orthorhombic CoSBr [Pmmn] by DFT (r2SCAN) (remark: doubtful: it includes the strain energy of another functional's geometry) -> ΔHf -0.56 eV atom⁻¹
(11-20) trigonal gold indium telluride AuInTe₂ surface [P3m1], 9.1 Å thick film by DFT (PBEsol) -> ionization potential (IP) 5.09 eV
monoclinic SnGeSe₄ [C2/m], isolated sheet, 2 layers thick by r2SCAN+rVV10 -> computed direct band gap 0.524 eV
(1 1 0) 3C-silicon carbide surface [F-43m], film thickness: 13.9 Å, termination: H by TPSS (remark: doubtful: it includes the strain energy of another functional's geometry) -> surface energy referenced to the bulk and molecular H₂ -0.043 J/m^2
W3Ag [Pm-3m] by WC -> D(E) averaged from about 0.2 eV below to about 0.2 eV above EF 0.555 states/eV per atom, average Fermi velocity 6.337 10⁵ m/s
trigonal niobium subcarbide [P-3m1], neutral H in an interstitial position (Hᵢ), Nb-rich chemical potentials, 27 atoms per supercell, biaxial ε∥ = -1% in (0001) by DFT (PBEsol) -> ΔEf -0.82 eV
monoclinic Ge₃Si₃N₈ [Cc] by DFT-LDA -> computed largest spacing between adjacent energy levels near the Fermi level 3.372 eV, computed E_gap (HOMO-LUMO) 3.372 eV
(0 1 0) orthorhombic vanadium niobium sulfide VNbS₄ surface [Cmmm], 4.1 Å thick film by DFT (PBEsol) -> D(E) averaged from about 0.2 eV below to about 0.2 eV above EF 1.252 states/eV per atom
CoCu3 [Pmmm], (110) surface, 8.1 Å film by DFT (PBEsol) -> vacuum work function 5.00 eV
rhombohedral ScSbSe₂Te [R3m] by MACE-MPA-0+D3(BJ) (machine-learned potential) (remark: without LO-TO splitting) -> ω_max(Γ) 265 cm⁻¹
rhombohedral SnGeSTe [R3m], neutral S-on-Te antisite (STe), calculated in a cell of 28 atoms by DFT (PBEsol) -> average outward displacement of the defect's nearest neighbors -0.185 Å, maximum host-atom displacement 0.199 Å
Al3GaN4 [Pm-3m], neutral Ga vacancy, 32-atom cell by DFT (PBEsol) -> average outward displacement of the defect's nearest neighbors 0.062 Å, maximum host-atom displacement 0.062 Å
monoclinic InGaAl₂ intermetallic [Pm] by DFT (PBE) -> D(E) averaged from about 0.4 eV below to about 0.4 eV above EF 0.391 states/eV per atom
hexagonal Zr₁₂Co₂AlInSb₂ [P-6] by DFT-LDA (remark: doubtful: it includes the strain energy of another functional's geometry) -> enthalpy of mixing ΔH_mix from the P-62m end members Zr₆CoAlSb and Zr₆CoInSb 1.006 meV atom⁻¹
rhombohedral indium gallium sulfide InGaS₃ [R3c] by DFT-LDA -> hole conductivity effective mass (directional harmonic mean) 0.593 mₑ, G_VRH 28.30 GPa, Young's modulus (Voigt–Reuss–Hill average) 77.06 GPa, c11 149.9 GPa, c12 86.35 GPa, c13 58.10 GPa
alpha-titanium(III) chloride by DFT-LDA -> net magnetic moment μ 0.25 μ_B/atom
(0 1 0) monoclinic Cd₂HgS₂Se surface [Cm], 6.2 Å thick film by HSE06@PBE -> electron affinity χ 4.08 eV
(0 1 0) orthorhombic copper diselenide surface [Pnnm], 6.1 Å thick film by PET-OMAD-S (machine-learned potential) -> surface energy 0.18 J/m^2
(0 1 0) M'-yttrium tantalate surface, 10.8 Å thick film by HSE06@PBE -> computed bandgap energy 6.07 eV [observed: YTaO4 (P2/c): optical gap 5.1 eV (at an unstated temperature, from absorption and luminescence, on a powder)]
hexagonal tantalum niobium carbide TaNbC₂ [P-6m2], neutral Ta self-interstitial (Taᵢ), pure-element reservoirs, 32-atom supercell by PET-OMAD-S (machine-learned potential) -> ΔEf 3.94 eV
monoclinic In₂Ga₂P₂SbAs [Pm] by PET-MAD-S 1.6+D3(BJ) (machine-learned potential) -> V/N 25.2 Å^3/atom
Ga4Al2P3As3 [P3m1], neutral P-on-As antisite (site 3 of 3), 36-atom cell by hybrid DFT (HSE06) -> computed largest spacing between adjacent energy levels near the Fermi level 1.759 eV, computed E_gap (HOMO-LUMO) 1.759 eV
(0 1 0) orthorhombic LiBC₅ surface [Amm2], 11.5 Å thick film by PET-OMAD-S (machine-learned potential) -> surface energy 3.60 J/m^2
orthorhombic potassium lanthanum fluoride [Pmn2₁], Ca atom occupying a K lattice site (CaK), 1/4 substitution by DFT (PBEsol) -> ΔE_sub 0.81 eV
tetragonal indium scandium aluminum nitride InSc₂AlN₄ [P-4m2], neutral missing N atom (VN) (next to 2 In and 2 Sc), calculated in a cell of 32 atoms by WC (remark: doubtful) -> net spin magnetic moment per cell 0.491 μB, maximum local spin moment 0.079 μB
trigonal In₃Ga₃P₅As [P3m1], neutral As-on-Ga antisite (AsGa) (site 1 of 3), calculated in a cell of 36 atoms by DFT (PBE) -> computed E_gap (HOMO-LUMO) 0.110 eV
trigonal HfSeTe [P3m1], neutral missing Te atom (VTe), pure-element reservoirs, 27-atom supercell by SevenNet-l3i5 (machine-learned potential) (remark: doubtful: it includes the strain energy of another functional's geometry) -> ΔEf 1.81 eV
(11-20) rhombohedral cesium hexafluorobismuthate surface [R-3], 12.4 Å thick film by HSE06@PBE -> electron affinity χ 6.39 eV
CdZnS2, (11-20) film, about 8 Å thick (on the ordered crystal's own axes) by HSE06@PBE -> computed bandgap energy 3.22 eV
tetragonal tungsten molybdenum oxide WMoO₆ [P4mm], neutral missing W atom (VW), calculated in a cell of 32 atoms by DFT (r2SCAN) (remark: doubtful) -> net spin magnetic moment per cell 4 μB
monoclinic lanthanum scandium niobium oxide LaScNb₂O₈ [Cm] by DFT (r2SCAN) (remark: doubtful) -> electron effective mass 1.47 mₑ
α-Ga2O3 [R-3c], (0001) surface, 9.0 Å film by HSE06@PBE -> computed direct band gap 4.668 eV [observed: bulk Ga2O3 (α (corundum), R-3c): smallest direct gap 5.3 eV]